Calculated properties

SnSiS2Se2 in C2; DFT (LDA); aggregate shear-wave velocity VS 1.797 km/s; θD from the mean sound velocity 204.0 K
Mo2CoB2 in Immm, +1% biaxial strain in the (001) plane; BEEF-vdW; average DOS within approximately ±0.2 eV of the Fermi level 0.561 states/eV per atom; E(ε) − E(0) 3.740 meV per atom; average in-plane stress (tensile positive) 5.889 GPa
CaZnGeH in P4/nmm; DFT-PBEsol; phonon resistivity ρph perpendicular to c at T = 300 K 14.40 micro-ohm cm; c-axis electron-phonon resistivity at 300 K 35.18 micro-ohm cm; e-ph coupling constant 0.419; electronic mean free path at T = 300 K 9.219 nm
Zn3Ga2Se6 in R3, +2% [0001] uniaxial strain; DFT-r2SCAN; avg. transverse strain εT -0.388 %
Ta2V2WCr in P4mm; DFT-HSE06; average DOS within approximately ±0.2 eV of the Fermi level 0.879 states/eV per atom
Sr2TeBr2 in R-3m; DFT (LDA); softest optical mode frequency at q = 0 (negative if unstable) 56.76 1/cm; ⟨ε∞⟩ 4.280; direction-averaged n(0) 2.069; ne − no -0.167
Li2GeMoN4 in I-4; DD-RSH-CAM; computed bandgap energy 3.45 eV
NaBaSF in P4/nmm; optB88-vdW; reciprocal of the direction-averaged inverse hole effective mass 1.214 m_e
CsKNb2O6 in R3m; DFT-HSE06 (remark: doubtful); reciprocal of the direction-averaged inverse hole effective mass 2.087 m_e
HfSeH2 in R-3m, biaxially strained by -2% in the (0001) plane; rev-vdW-DF2; mean atomic volume 12.3 Å³/atom
L12 FePt3; PBEsol+DMFT (remark: not the ground state); computed bandgap energy 0.00 eV
PtNi3O6 in R3, biaxially strained by +1% in the (0001) plane; DFT-r2SCAN; strain perpendicular to the (0001) plane -1.058 %
Cs2KMoBrF5 in I4mm, biaxially strained by -1.5% in the (001) plane; GAM; mean atomic volume 24.9 Å³/atom
SrAgIn2Sn in I4mm; DFT-HSE06; computed bandgap energy 0.00 eV
K2Te (dipotassium telluride) in P4/nmm; DFT-PBEsol; mean atomic volume 40.0 Å³/atom; vs observed: K2Te (Fm-3m): volume 45.15 Å³/atom (diffraction)
WMoAgAl9 in P312; DFT-HSE06 (remark: doubtful: it includes the strain energy of another functional's geometry); ΔHf -0.10 eV atom⁻¹